Calculated properties

compound & space group & case & functional & remark & result & measured \\
\hline
CaPb2O2Cl2 & C2/m & - & BSE on r²SCAN & - & Cl K-edge linear dichroism 0.19 Mb; redshift of the first chlorine K-edge peak from the conduction band onset by the Bethe-Salpeter equation -0.1 eV & - \\
calcium-ferrite-type CaGa₂O₄ & - & - & r²SCAN+rVV10 & - & cell volume per atom 10.2 Å^3/atom & CaGa2O4 (P21/c): volume 13.29 Å³/atom (diffraction) \\
V2F7 & Pbcn & - & r2SCAN meta-GGA & the magnetic order is undecided & net magnetization 0.33 μB/atom & - \\
YThAs₂ & I4₁/amd & - & r²SCAN+rVV10 & - & formation energy -1.72 eV per atom & - \\
tolovkite (IrSbS) & P213 & - & r2SCAN meta-GGA & - & cell volume per atom 18.7 Å^3/atom & IrSbS (Pca21): volume 18.23 Å³/atom (diffraction) \\
ZrRhCu & P4/nmm & - & r²SCAN, for the best-conducting or the mean polarisation & above a zero of ε1 at 1.73 eV that is too damped to count & ħω_p of the lowest plasmon (most conductive polarisation or polarisation average) 12.52 eV & - \\
CuIn5Se4S4 & P-42m & - & r²SCAN+rVV10 & - & net magnetization 0.00 μB/atom & - \\
half-Heusler MgCuSn & - & - & r2SCAN meta-GGA & - & compression modulus 73 GPa & - \\
CuC₃N₃H₅SBr & P2₁/c & - & r²SCAN+rVV10 & - & density ρ 2.51 g/cc; ΔE vs. competing phases 227 meV atom⁻¹; atomisation energy per atom 4.25 eV per atom & - \\
AgMg₂AlS₄ & I-42m & - & AMSET without the carriers' screening of phonons (r²SCAN's bands fitted to HSE06's, with spin-orbit coupling) & - & POP share of the total electron scattering rate at 600 K (pure crystal) 93 %; best-to-worst-axis S²σ ratio at 600 K from AMSET, at the electron concentration that maximizes the best-axis S²σ 1.0; maximum n-type power factor along the best axis at 600 K (AMSET) 3.4 μW/(cm K²); electrical conductivity σ calculated with AMSET for 10¹⁹ cm⁻³ electron doping at 600 K 62 S/cm; AMSET carrier mobility at an n-type doping level of 10¹⁹ cm⁻³ and T = 600 K 39 cm² V⁻¹ s⁻¹ & - \\
Mg₂Hg(013) surface & Pnma & - & DFT (PBEsol) & - & surface energy γ 0.72 J m⁻² & - \\
Ag₂CdSiSe₄ & I-4 & - & G0W0 with spin-orbit coupling & - & calculated band gap 1.83 eV & - \\
Nb₅Si₃(111) surface & I4/mcm & - & r2SCAN meta-GGA & - & E_vac − EF 4.19 eV & - \\
SrGa₂Te₄(011) surface & Cccm & - & r2SCAN meta-GGA & - & IP 5.71 eV & - \\
CoP₂ & P2₁/c & - & r2SCAN meta-GGA & - & density ρ 5.17 g/cc; ΔE vs. competing phases -10 meV atom⁻¹; atomisation energy per atom 4.35 eV per atom & density 5.08 g/cm³ (monoclinic, 300 K) \\
OsAl₃ & P4₂/mnm & - & Boltzmann equation in the hybrid HSE06 & - & wave-like tunneling fraction of κL at room temperature from the Boltzmann transport equation with HSE06 1.68 %; lattice thermal conductivity anisotropy ratio κ_max/κ_min at room temperature (BTE, HSE06) 1.31; LTC in the most thermally resistive direction at room temperature from the phonon Boltzmann equation at the HSE06 level 9.35 W/mK; mean relative phonon linewidth at room temperature (BTE, HSE06) 1.05 %; average lattice thermal conductivity at room temperature (HSE06) 11.29 W/mK & - \\
SrCa₂(PO₄)₂ & R-3m & - & r2SCAN meta-GGA & - & cell volume per atom 11.8 Å^3/atom & - \\
SrIrAs & P213 & - & G₀W₀@r²SCAN & - & G0W0 quasiparticle lifetime of electrons 2 eV above the Fermi level 7.8 fs; G₀W₀ IMFP for 2 eV electrons 2.0 nm; G₀W₀ IMFP for 5 eV electrons 0.73 nm; inelastic lifetime τ of 2 eV holes in the G0W0 approximation 8.2 fs; hot-hole inelastic mean free path λh at 2 eV from one-shot GW 0.7 nm & - \\
Gd₃ZnAlS₇ & P6₃ & - & r2SCAN meta-GGA & the magnetic order is undecided & maximum local magnetic moment 6.98 μ_B; saturation magnetisation μ_0M_s 0.00 T; E(lowest non-FM order) − E(FM) -1 meV per magnetic atom & - \\
Fe₂Ni₈Ge & C2/m & - & r²SCAN+DMFT at 600 K with a fixed double counting & - & change in resistivity ρ on lowering the assumed scattering rate from Γ to Γ/10 7 %; thermoelectric power factor S²σ of the paramagnetic phase at 600 K from DMFT 0.4 μW/(cm K²); paramagnetic-state electron thermal conductivity at 600 K from dynamical mean-field theory 16.3 W/mK & - \\
LuCu₆In₆ & Immm & - & r2SCAN meta-GGA & - & calculated band gap 0.00 eV & - \\
Ti₄Re₃Ni & P4/mmm & - & r2SCAN meta-GGA & - & calculated band gap 0.00 eV & - \\
ZrCoSn & P-62m & - & r²SCAN+DMFT at 600 K with a fixed double counting, paramagnetic, from the conductivity under 0.5 eV & - & plasma energy from the DMFT conductivity integrated up to 0.5 eV 2.25 eV & - \\
Ba₃ZnO₄ & R-3c & - & HSE06 hybrid DFT & - & ε_inf 3.74; min ω_opt(Γ) 54 1/cm; top of the phonon spectrum at Γ with the LO–TO correction applied 595 1/cm & - \\
La₆FeTl₂(20-1) surface & C2/m & nonmagnetic calculation & r²SCAN+rVV10 & - & surface energy γ 0.75 J m⁻² & - \\
TiB & Pnma & - & r2SCAN meta-GGA & - & current spin polarization (I_maj − I_min)/(I_maj + I_min) 0.00 %; minimum plasma frequency over all directions 3.32 eV; largest principal value of the plasma frequency tensor 5.95 eV; ρλ figure of merit 10.6 10⁻¹⁶ Ω m²; ρ × λ (best axis) 5.9 10⁻¹⁶ Ω m²; resistivity times electron mean free path along the axis where the product is largest 18.3 10⁻¹⁶ Ω m² & - \\
BaSr₅O₆ & C2/m & - & r2SCAN meta-GGA & - & compression modulus 89 GPa & - \\
Nb4Fe4Si7 & I4/mmm & - & r2SCAN meta-GGA & - & modulus of rigidity (G) 128 GPa; elastic modulus (E) 315 GPa & - \\
Ga₂AlN₃ & Cmc2₁ & - & a calculation of effective masses (r²SCAN on HSE06's structure, without spin-orbit coupling) & - & conduction-band density of states effective mass 0.25 m₀; DOS effective mass md* for holes 2.37 m₀; avg. mh* 1.62 m₀; minimum CB to CB+1 separation ΔE_min around the CBM 2.27 eV; m*e along the lightest axis 0.24 m₀; electron effective mass in the heaviest direction 0.26 m₀ & - \\
Mg3CdS4 & P-43m & - & HSE06 hybrid DFT & - & calculated Eg (direct) 3.77 eV & - \\
L12-ordered CoPd₃(221) surface & - & - & r2SCAN meta-GGA & - & E_vac − EF 4.72 eV & - \\
Th3IrTe2 & C2/m & - & r2SCAN meta-GGA & - & cell volume per atom 31.2 Å^3/atom & - \\